Calculated properties

compound, symmetry, method, remark, result, measured
ilmenite NiTiO3, R-3, DFT-LDA, the highest polar mode's, zone-center transverse-optic mode frequency ωTO 634 cm^-1, -
BiTeI, P3m1, r2SCAN+D4, -, a 4.373 Å; c-axis length 7.075 Å, "a = 4.339, c = 6.854 Å (hexagonal layered polar ambient-pressure phase, x-ray diffraction)"
zinc-blende AlP, F-43m, BEEF-vdW, -, C33 128 GPa; C44 63.3 GPa; C66 63.3 GPa, -
α-Li2IrO3, C2/m, rev-vdW-DF2, -, "a 5.054 Å; lattice parameter b 8.948 Å; c-axis length 5.118 Å; ∠(a, c) 109.00 °", "a = 5.175, b = 8.936, c = 5.119 Å (single crystal, 295 K, single-crystal X-ray diffraction, on the paper's own axes)"
La10OSe14, I4_1/acd, rVV10, -, formation energy per atom -2.16 eV/atom, -
zinc-blende AlAs, F-43m, "PBEsol, Reuss's bound at 300 K, on the crystal relaxed again in that", -, bulk modulus B0 71 GPa, bulk modulus = 75.3 GPa
RhSn2, I4/mcm, r2SCAN+D4, -, V/N 19.5 A^3/atom, volume = 19.25 Å³/atom (diffraction)
FeB-type LaSi, -, r2SCANh, -, V/N 25.8 A^3/atom, volume = 25.16 Å³/atom (diffraction)